DFT results

1. Ga3AlAs4 (Cm), -3% biaxial strain in the (010) plane: LDA theoretical minimum vertical band gap 0.468 eV; vs experiment: Ga0.75Al0.25As (alloy, F-43m): band gap 1.81 eV (film, 300 K, direct, reflectivity)
2. PdNi (P-6m2): PET-OMat-S (machine-learned potential) elastic stiffness coefficient c44 44.49 GPa, Hill-averaged Poisson ratio 0.360, isotropic aggregate VP 4.948 km s⁻¹, polycrystalline transverse sound velocity 2.312 km s⁻¹, Debye temperature (elastic) 326.9 K
3. ordered MoSe1.5Te0.5 (Pmm2), -2.25% biaxial strain in the (010) plane, other dimensions held: HSE06@PBE theoretical minimum vertical band gap 1.157 eV; vs experiment: MoSe1.5Te0.5 (alloy, P63/mmc): optical gap 1.42 eV (1 layer, photoluminescence peak)
4. Cu2ZnGeTe4 (I-42m): PBE+D3(BJ) theoretical band gap 0.00 eV
5. VTiNbO6 (Cm), +1.5% biaxial strain in the (001) plane: r²SCAN maximum local spin moment 1.749 μ_B
6. K4CdP2 (R-3m): PBE (remark: doubtful) static k value 8.7
7. CuPt-type In0.5Al0.5P, at 0.5 GPa: GW (G₀W₀@PBEsol) theoretical band gap 1.95 eV; vs experiment: In0.5Al0.5P (alloy, F-43m): smallest direct gap 2.69 eV (film, 5 K)
8. aluminium fluoride (AlF3) (Pm-3m), +2% biaxial strain in the (001) plane, other dimensions held: HSE06@PBE theoretical band gap 9.71 eV; vs experiment: unstrained AlF3 (R-3c): band gap 11.0 eV (approximate value)
9. Ga2AlP3 (P3m1), +2.4% shear strain between [11-20] and [1-100]: PBE electron band mass 0.39 mₑ
10. Re2S2SeTe, sheet: LDA theoretical band gap 0.00 eV
11. B20 PtGa: PBE atomic volume 15.4 Å3/atom
12. GeSi6C6Sn (R3m), -1% uniaxial strain along [11-20]: MACE-MPA-0 (machine-learned potential) (remark: doubtful) atomic volume 12.4 Å3/atom
13. Cu4SiCO6 (C2), at 4 GPa: PBE longest C bond length in the first coordination shell 1.319 Å, relative volume change -7.813 %
14. Bi3SbTe6, sheet, +2.4% uniaxial strain along a shortest lattice vector: RPBE theoretical band gap 0.76 eV
15. 3C-silicon carbide (F-43m): PBE+D3 harmonic average of the effective mass of holes over crystal directions 0.492 mₑ; vs experiment: hole mass 0.45 m_e (3C)
16. AgCrP2Se6, sheet, +3.6% uniaxial strain in its plane, at right angles to a shortest lattice vector, other dimensions held: LDA maximum local spin moment 3.203 μ_B
17. InGaP2 (Pmn21), +4.5% shear strain between [001] and [100]: LDA theoretical band gap 0.81 eV; vs experiment: InGaP2 (phase not stated): band gap 1.83 eV (p-type layer in tandem cell)
18. Sc2In3Al3N8 (Cmm2): PET-OMAD-S (machine-learned potential) GH 59.07 GPa, Young's modulus (Voigt–Reuss–Hill average) 157.3 GPa, Hill-averaged Poisson ratio 0.332, isotropic aggregate VP 6.878 km s⁻¹, polycrystalline transverse sound velocity 3.453 km s⁻¹, Debye temperature (elastic) 488.6 K
19. TaW3Ag (Cm), +1% uniaxial strain along [001]: PBEsol (remark: doubtful: the average over energy may be far from the value at the Fermi level itself, and can even change the other way) DOS within ~0.2 eV of EF 0.635 states/eV per atom
20. ZrHfCN (R3m): PBEsol density ρ 10.19 g/cm3, mean distance to the closest neighbouring atom 2.281 Å, cell parameter a 3.241 Å, c-axis lattice parameter 15.89 Å, mean distance d_avg of the 6 nearest atoms from the Zr site 2.308 Å
21. MgC2 (I4/mmm): rSCAN theoretical minimum vertical band gap 3.831 eV
22. NaAlSSe (R3m): revPBE+D3(BJ) atomic volume 24.6 Å3/atom
23. Cs2HfI6 (Fm-3m): PBEsol atomic volume 42.5 Å3/atom; vs experiment: volume 43.46 Å³/atom (diffraction)
24. Na2SnAs2 (Ibam): HSE06@PBE theoretical band gap 1.30 eV